Simulation summary

Crystal  Space group  Case  Method  Remark  Result  experimental value
Rh2O3(II)-type Fe₂O₃  Pbcn  C incorporated on the O sublattice (C_O) (site 1 of 2), site fraction 1/24  DFT-HSE06  doubtful: the run may have ended in a false, metastable or unconverged electronic or spin state  calculated largest gap near EF 1.431 eV; calculated energy separation between the highest filled and lowest empty states 1.431 eV; net spin magnetisation per cell 50 μB  undoped Fe2O3 (α, corundum type, R-3c): band gap 2.1 eV
InGa₃PSb₃  Amm2  -  evGW@r2SCAN  -  calculated largest gap near EF 0.515 eV; calculated energy separation between the highest filled and lowest empty states 0.515 eV  -
AgNCO  P21/m  Ru substituting for Ag, 1 in 8  DFT-HSE06  -  calculated largest gap near EF 2.264 eV; calculated energy separation between the highest filled and lowest empty states 2.264 eV; net spin magnetisation per cell 3 μB; largest single-site spin moment (m_max) 2.119 μB  -
NaAuPbSe2  P-1  neutral Se interstitial, 30-atom cell  DFT-r2SCAN  -  calculated largest gap near EF 1.274 eV; calculated energy separation between the highest filled and lowest empty states 1.274 eV  -
Sr2AlNbO6  Fm-3m  Fe substituting for Al, 1 in 4  DFT-HSE06  -  calculated largest gap near EF 3.024 eV; calculated energy separation between the highest filled and lowest empty states 3.024 eV; net spin magnetisation per cell 5 μB; largest single-site spin moment (m_max) 4.160 μB  -
LaCuO3  P21/c  -  DFT-PBEsol  -  calculated largest gap near EF 0.878 eV; calculated energy separation between the highest filled and lowest empty states 0.878 eV  -
AgZn₂AlO₄  I4̄2m  -  mTASK  -  calculated largest gap near EF 1.510 eV; calculated energy separation between the highest filled and lowest empty states 1.510 eV  -
Cs2PbCl6  P-3  neutral O interstitial, 27-atom cell  PBEsol+D3  -  calculated largest gap near EF 2.262 eV; calculated energy separation between the highest filled and lowest empty states 0.770 eV  -
Ga8BiSe7  P-3m1  middle pair  r2SCAN+D3(BJ)-ATM  doubtful  calculated largest gap near EF 1.196 eV  -
HgZn₃Se₄  P3m1  neutral Zn vacancy (V_Zn) (site 2 of 3), supercell of 32 atoms  optB88-vdW  -  calculated largest gap near EF 0.561 eV; calculated energy separation between the highest filled and lowest empty states 0.000 eV  -
Ga₂SiTe  I4̄2d  As incorporated on the Si sublattice (As_Si), site fraction 1/8  DFT-HSE06  -  calculated largest gap near EF 1.248 eV; calculated energy separation between the highest filled and lowest empty states 0.000 eV  -
TlSnCl₃  P1̄  neutral Kr at an interstitial site (Krᵢ), supercell of 30 atoms  HISS  -  calculated largest gap near EF 3.474 eV; calculated energy separation between the highest filled and lowest empty states 3.474 eV  -
LuSb₂O₄Cl  P4/mmm  -  DFT-HSE06  -  calculated largest gap near EF 1.724 eV; calculated energy separation between the highest filled and lowest empty states 1.724 eV  -
ZnReF₆  R3̄  Al incorporated on the Zn sublattice (Al_Zn), site fraction 1/4  DFT-HSE06  -  calculated largest gap near EF 2.746 eV; calculated energy separation between the highest filled and lowest empty states 0.016 eV; net spin magnetisation per cell 11 μB; largest single-site spin moment (m_max) 1.825 μB  -
MgHOF  Pnma  Se incorporated on the O sublattice (Se_O), site fraction 1/8  r2SCAN0  -  calculated largest gap near EF 5.578 eV; calculated energy separation between the highest filled and lowest empty states 5.578 eV  -
LaMnO3  Pnma  Cd substituting for Mn, 1 in 8  r2SCAN+rVV10  -  calculated largest gap near EF 0.364 eV; calculated energy separation between the highest filled and lowest empty states 0.000 eV  undoped LaMnO3 (orthorhombic perovskite, Pnma): band gap 1.3 eV